First-principles data

BLYP predicts that TiLi2Al [#225] has a formation energy from the elements of 0.00 eV/atom.
r2SCAN+rVV10 predicts that GeSSe [#156] has a DOS near EF (about ±0.2 eV) of 0.103 states/eV per atom, a Hill shear modulus of 22.28 GPa, a Hill-averaged Young's modulus of 56.18 GPa, an elastic stiffness coefficient c11 of 140.0 GPa, an elastic stiffness coefficient c12 of 49.68 GPa and an elastic stiffness coefficient c13 of 11.38 GPa.
PBE predicts that Sr2PtSO6 [#87] has an elastic stiffness coefficient c13 of 79.88 GPa, an elastic stiffness coefficient c33 of 179.3 GPa, an elastic stiffness coefficient c44 of 14.40 GPa and an isotropic Poisson ratio (VRH) of 0.348.
PBEsol gives α-alane (aluminum trihydride) (-0.8% isotropic strain within the (0001) plane) a lowest optical phonon frequency at Γ (imaginary shown as negative) of 284.0 cm-1.
PBE predicts that molybdenum monophosphide (MoP) [#187] (pressure: 2.5 GPa) has a lowest optical phonon frequency at Γ (imaginary shown as negative) of 401.2 cm-1.
PBE gives Zr4AlC3 [#194] a calculated density of 5.795 g cm⁻³, an average nearest-neighbour interatomic distance of 2.387 angstrom, a unit-cell edge length a of 3.344 angstrom, a c lattice constant of 25.32 angstrom and an average distance from the Zr site to its first coordination shell of 2.339 angstrom.
PBEsol gives ordered W0.5Mo0.5N [#25] a DOS near EF (about ±0.2 eV) of 0.512 states/eV per atom, a ⟨vF⟩ of 5.436 10⁵ m/s, a Hill shear modulus of 164.1 GPa, a Hill-averaged Young's modulus of 431.3 GPa, an isotropic Poisson ratio (VRH) of 0.315 and an isotropic aggregate VP of 6.896 km/s.
TPSS predicts that Fe3Pt2 [#139] has a DOS near EF (about ±0.2 eV) of 0.822 states/eV per atom, a spin polarisation near the Fermi level of -21.63 % and a highest spin magnetic moment among all atomic sites of 2.759 μ_B.
PBEsol predicts that ordered Ge0.5Si2.5N4 [#6] (-1.2% isotropic strain within the (100) plane) has a longest Ge bond length in the first coordination shell of 1.832 angstrom and a strain perpendicular to the (100) plane of 0.918 %.
PBE+D3(BJ) gives AlB3N4 [#25] a unit-cell edge length a of 2.638 angstrom, a unit-cell parameter b of 6.663 angstrom, a c lattice constant of 4.706 angstrom, a calculated density of 2.317 g cm⁻³, an average nearest-neighbour interatomic distance of 1.499 angstrom and a shortest B–neighbor distance in the first coordination shell of 1.366 angstrom.
r2SCAN gives Y3TiO6 [#189] (+0.75% isotropic strain within the (0001) plane) a DOS near EF (about ±0.2 eV) of 0.393 states/eV per atom, a spin polarisation near the Fermi level of 79.58 %, a highest spin magnetic moment among all atomic sites of 0.663 μ_B, an energy difference ΔE with respect to the unstrained lattice of 0.679 meV per atom and a mean biaxial stress (tension positive) of 1.214 GPa.
PET-OMat-S (machine-learned potential) predicts that Ir2Pd4Ge2Si [#6] has a formation energy from the elements of -0.43 eV/atom.
PET-OMat-S (machine-learned potential) gives wurtzite cadmium monoxide [#186] (+3% isotropic strain within the (11-20) plane) a cell volume per atom of 17.4 Å³/atom. Experimentally, unstrained CdO (Fm-3m) has a volume of 12.95 Å³/atom (diffraction).
PBE+D2 predicts that α-anhydrous magnesium chloride [#166] (+2.4% isotropic strain within the (0001) plane) has a cell volume per atom of 23.5 Å³/atom. In the lab, unstrained MgCl2 (R-3m) shows a volume of 21.88 Å³/atom (diffraction).
PBEsol predicts that LaCeH6 [#166] has a formation energy from the elements of -0.58 eV/atom.
PBEsol gives an ultrathin sheet of zirconium disulphide (ZrS2) (keeping the ZrSe2 lattice) a conduction band minimum below the vacuum level of 5.20 eV.